First-principles data

Crystal, Symmetry, Case, Theory, Result, experiment
In2Al2PAs3, P3m1, -, DD-RSH-CAM, calculated smallest direct gap 1.626 eV, -
barium disulfide, "Immm, no. 71", +1.2% biaxial strain in the (010) plane, WC, calculated smallest direct gap 1.100 eV, -
FrCsPb2F6, Fm-3m, "-2.4% biaxial strain in the (111) plane, other dimensions held", B3LYP, "calculated smallest direct gap 4.264 eV; energy relative to the unstrained cell 7.992 meV/atom; mean in-plane stress, positive in tension -2.355 GPa", -
orthorhombic MgSiN2, Pna21, -0.8% biaxial strain in the (001) plane, r2SCAN, calculated smallest direct gap 5.269 eV, "MgSiN2 (Pna21): smallest direct gap 6.35 eV (film, optical transmittance)"
Na₂CdGeTe₂Se₂, "C2, no. 5", -, HSE06, calculated smallest direct gap 1.644 eV; hole mass (harmonic mean over directions) 1.207 m_e, -
Mg2NaInSe4, Cm, -, PBEsol, calculated smallest direct gap 0.971 eV, -
In₂AlBAs₄, "Amm2, no. 38", on the lattice of In2AlBP4, HISS, calculated smallest direct gap 0.784 eV, -
cubic perovskite AgZnF₃, -, -, HSE06, calculated smallest direct gap 4.570 eV, -
NaCl-type strontium oxide, -, -0.8% uniaxial strain along [111], M05, calculated smallest direct gap 6.150 eV, "unstrained SrO (NaCl type, Fm-3m): smallest direct gap 5.79 eV (single crystal, 2 K, direct gap at X point)"
half-Heusler TiIrSb, -, +1.2% uniaxial strain along [110], HSE06, calculated smallest direct gap 2.480 eV, "unstrained TiIrSb (F-43m): smallest direct gap 2.4 eV (powder, diffuse reflectance)"
ceria (cerium dioxide), "Fm3̄m, no. 225", -, DD-r2SCANH, calculated smallest direct gap 3.412 eV, "smallest direct gap 3.37 eV (fluorite, powder, diffuse reflectance)"
sodium yttrium bismuth telluride Na₂YBiTe₄, "P2/m, no. 10", +2% biaxial strain in the (100) plane, evGW@r2SCAN, calculated smallest direct gap 2.324 eV, -
Sr₂AuO₂Br, "R3̄m, no. 166", on the lattice of Sr2AuO2Cl, TASK, calculated smallest direct gap 3.656 eV, -
LiY₂AuO₂Te₂, "P4̄m2, no. 115", -, PBEsol, calculated smallest direct gap 1.316 eV, -
hafnium tin oxide HfSnO₄, "Pmmm, no. 47", -, HSE06, calculated smallest direct gap 3.790 eV, -
B₃As₂Sb, "Imm2, no. 44", +3% uniaxial strain along [010], DD-r2SCANH, calculated smallest direct gap 1.754 eV, -
Na₂HgSiSSe₃, "Cm, no. 8", -, revM11, calculated smallest direct gap 6.671 eV, -
sodium strontium lead chloride Na₂SrPbCl₆, "R3, no. 146", +2.25% shear strain between [11-20] and [1-100], DD-RSH-CAM+SOC, calculated smallest direct gap 6.352 eV, -
yttrium tungsten oxide Y₆WO₁₂, "R3̄, no. 148", "+3% biaxial strain in the (11-20) plane, other dimensions held", HSE06, calculated smallest direct gap 4.704 eV, -
aluminum arsenate, "F4̄3m, no. 216", -, WC, calculated smallest direct gap 3.992 eV, -
K2AcYSe4, P2/m, -, LDA, calculated smallest direct gap 2.006 eV, -
Hf₃PtS₃Se₅, "P3m1, no. 156", +2% biaxial strain in the (0001) plane, rVV10, calculated smallest direct gap 0.820 eV, -
RbCsTl₂BrCl₃, "Pm, no. 6", -, LDA, calculated smallest direct gap 3.112 eV, -
Mg₂Al₂Se₃Te₂, "P3̄m1, no. 164", -, HSE06+D3(BJ), calculated smallest direct gap 2.886 eV; hole mass (harmonic mean over directions) 0.637 m_e, -
cesium rubidium magnesium bromide CsRb₂MgBr₅, "Immm, no. 71", -, LDA, calculated smallest direct gap 3.498 eV, -
Ga2Al2N3As, Cmm2, -, HSE06, calculated smallest direct gap 0.350 eV, -
InAlAsSb, Pmm2, -, B3LYP, calculated smallest direct gap 0.828 eV, -
Au₂InAlS₂Se₂, "C2, no. 5", -, HSE06, calculated smallest direct gap 2.710 eV, -
CsRbLa2O4, P-6m2, -1.5% biaxial strain in the (0001) plane, HSE06, calculated smallest direct gap 4.478 eV, -
GaAlAsSb, P3m1, at 2 GPa, TPSSh, calculated smallest direct gap 1.028 eV, -
RbNa2SbSeS3, Cm, on the lattice of CsNa2SbSeS3, DD-PBE0, calculated smallest direct gap 4.158 eV, -
Na₃H₂F, "Immm, no. 71", at 1.5 GPa, HSEsol+SOC, calculated smallest direct gap 6.270 eV, -